crystal	symmetry	case	functional	volume per atom [Å³ per atom]	experiment
Pt2Au2IrO5	No. 31	-	DFT (r2SCAN)	13	-
Li2Se	No. 12	-	DFT (r2SCAN)	18	Li2Se (Fm-3m): volume 18.05 Å³/atom (diffraction)
Fe2ScSbS5	P21/c	-	r²SCAN+rVV10	19	-
MgCN2	No. 63	NM calculation	r²SCAN+rVV10	12	-
Pa2AsS	P4/mmm	-	DFT (r2SCAN)	23	-
CaFeIn	No. 74	-	DFT (r2SCAN)	23	-
ScNb2Pd	No. 99	-	DFT (r2SCAN)	18	-
Zr2AuIn2	No. 115	-	DFT (r2SCAN)	22	-
RuNb2O7	No. 12	-	r²SCAN+rVV10	13	-
Li6Ni2MnSc2VMo4O16	No. 16	-	hybrid DFT (HSE06)	10	-
KBaFeRu3As4	Pmm2	-	DFT (r2SCAN)	21	-
Cu6In	No. 129	-	DFT (r2SCAN)	13	-
GeSeS3	No. 57	-	r²SCAN+rVV10	26	-
NiTa4N3	No. 194	-	DFT (r2SCAN)	12	-
TaNb3N6	No. 26	-	DFT (r2SCAN)	10	-
Mg19SbC2ON7S2	No. 194	-	DFT (r2SCAN)	14	-
SnGe	F-43m	-	DFT (r2SCAN)	29	-
Ba2CuInS4	No. 4	-	DFT (r2SCAN)	27	-
MnFeGa2	No. 47	-	DFT (r2SCAN)	13	-
Ti4CrMnInSb	No. 25	-	DFT (r2SCAN)	17	-
CsSr4YAs4	P2/m	-	DFT (r2SCAN)	37	-
CaBiFeO4	No. 26	-	r²SCAN+U	13	-
Ir3BSb	No. 11	-	r²SCAN+rVV10	15	-
VCrC	P4/nmm	-	DFT (r2SCAN)	10	-